Simulation summary

At the PBE0 with 16% exact exchange level, CdZn3Se4 (space group I-42m) (share: 16) shows a band gap calculated using PBE0 with 16% Hartree–Fock exchange of 2.14 eV. When CdZn3Se4 (alloy, F-43m) is measured, the band gap is 2.46 eV (film, 15 K, photoluminescence).